DFT results

We ran r²SCAN on CuMnTe2 (I-42d) and found that its crystallographic density D_x is 5.60 g/cm3, its atomization energy per atom is 3.21 eV per atom and its electronic DOS g(E_F) is 0.41 per eV per atom.
We ran r2SCAN+U on Sr2MnFeO5 (Ima2) and found that its atomic volume is 13.4 Å^3/atom.
In the lab, LiFe2F6 (P42nm) shows a volume of 11.34 Å³/atom (diffraction). We ran r2SCAN+U on LiFe2F6 (P2) and found that its atomic volume is 11.2 Å^3/atom.
We ran r²SCAN on NdMnRh3B (P6/mmm) and found that its atomic volume is 15.5 Å^3/atom.